First-principles data

GGA-PBEsol gives the (110) surface of LaO (space group Fm-3m) (7.2 Å film) an electronic DOS in a window of about ±0.2 eV centered on the Fermi energy of 0.785 states/eV per atom.
GGA-PBEsol gives LiH2OCl (space group Cmcm) a ΔEf of -1.4 eV atom⁻¹. Experiment gives it a formation enthalpy of -712.5 kJ/mol (powder, 298.15 K, National Bureau of Standards evaluation of thermochemical measurements).
r2SCAN+rVV10 predicts that a sheet of C (space group Fmmm) (4 layers) has a mean nearest-neighbor separation of 1.417 angstrom, a geometric thickness (center to center of the outermost atoms) of 10.18 angstrom and an average layer spacing d_avg of 3.392 angstrom.
GGA-PBEsol gives a Ga3PAs2(100) slab (space group Imm2) (3.9 Å slab) an E_vac − E_VBM of 5.3 eV.
BLYP gives a ScVAlAs(100) slab (space group Pmn2_1) (7.5 Å slab) an E_vac − EF of 3.1 eV.
r²SCAN predicts that the (110) surface of TaVC2 (space group P4/mmm) (6.5 Å film) has an E_vac − EF of 3.7 eV.
r²SCAN gives zinc blende AlAs a length of lattice vector a of 5.677 angstrom. As measured, it has a = 5.66 Å (cubic, single crystal, 300 K).
GGA-PBEsol predicts that a Na2MgCl4(100) slab (space group Pbam) (17.2 Å slab) has a mean nearest-neighbor separation of 2.554 angstrom, a vertical distance between the film's topmost and bottommost nuclei of 16.80 angstrom and a minimum atomic pair distance r_min of 2.384 angstrom.
GGA-PBEsol gives a LiIr3(100) slab (space group Imm2) (5.3 Å slab) a surface energy γ of 3.0 J m-2.
r²SCAN predicts that a MgCd4Se2Te3(100) slab (space group I-4m2) (4.5 Å slab) has a conduction band minimum below the vacuum level of 3.3 eV.
GGA-PBEsol predicts that tetragonal Fe2B has an electronic DOS in a window of about ±0.2 eV centered on the Fermi energy of 0.825 states/eV per atom, a spin polarization near EF of -12.15 % and a highest spin moment of any atom of 1.751 μB. As measured, it has an ordered moment of 1.9 μB (tetragonal CuAl2-type, for Fe).
HSE06@PBE gives GaAl2As3 (space group I-4m2) a computed minimum direct energy gap of 1.783 eV.